{"formula": "Y2RuPtZn", "sg": "Imm2", "xc": "r2SCAN+rVV10", "atomic volume [Å³ per atom]": 19.9}
{"formula": "Zr4Ag4Al3Ga", "sg": "Imm2", "xc": "HSE06", "electronic DOS in a window of about ±0.4 eV centered on the Fermi energy [states/eV per atom]": 0.497}
{"formula": "K2AuBr2Cl2", "sg": "Cmmm", "xc": "HSE06", "atomic volume [Å³ per atom]": 32.8}
{"formula": "NiCuP2", "sg": "P-3m1", "xc": "r²SCAN", "atomic volume [Å³ per atom]": 13.3}
{"formula": "MnPtCu2", "sg": "I4/mmm", "case": "ε = +4.5% along [110], all other strain components zero", "xc": "r²SCAN", "magnetic moment [Bohr magnetons per atom]": 1.10}
{"formula": "Sc2HfN3", "sg": "P-3m1", "xc": "r2SCAN+SOC", "atomic volume [Å³ per atom]": 11.4}
{"formula": "YGaO3", "sg": "R-3c", "xc": "PBEsol", "ΔEf [eV per atom]": -2.75}
{"formula": "CoPS", "sg": "Pmn21", "case": "-1% uniaxial strain along [100]", "xc": "r²SCAN", "remark": "without LO-TO splitting", "highest Γ-point phonon frequency [cm⁻¹]": 471}
{"formula": "Zr2TiNi", "sg": "P4/mmm", "xc": "PET-OMat-S (machine-learned potential)", "ΔEf [eV per atom]": -0.19}
{"formula": "ZrNb2N", "sg": "P4/nmm", "xc": "r2SCAN+SOC", "atomic volume [Å³ per atom]": 15.4}
{"formula": "AlBP2", "sg": "Pmn21", "case": "+1.5% [100] uniaxial strain", "xc": "r²SCAN", "atomic volume [Å³ per atom]": 15.9}
{"formula": "W2ZnSi3", "sg": "P4mm", "xc": "PBEsol", "C33 [GPa]": 386.0, "C44 [GPa]": 172.9, "Drude ħω_p (rms average over x, y and z) [eV]": 3.708, "ħω_p,ab [eV]": 3.942, "Drude ħω_p (c-axis component) [eV]": 3.188, "direction-averaged ρλ [10⁻¹⁶ Ω m²]": 12.33}
{"formula": "SrAg5", "sg": "F-43m", "xc": "r²SCAN", "atomic volume [Å³ per atom]": 20.9, "experiment": "SrAg5 (P6/mmm): volume 21.47 Å³/atom (diffraction)"}
{"formula": "Ba2La4SO7", "sg": "R3m", "case": "+4.5% (0001) biaxial strain, out-of-plane dimension fixed", "xc": "r2SCAN+SOC", "calculated Eg [eV]": 3.69}
{"formula": "Mo8CuAg", "sg": "P-1", "xc": "HSE06", "atomic volume [Å³ per atom]": 15.3}
{"formula": "Ba2Y2O5", "sg": "C2/m", "case": "-3% [100] uniaxial strain", "xc": "PBEsol", "remark": "without LO-TO splitting", "highest Γ-point phonon frequency [cm⁻¹]": 514}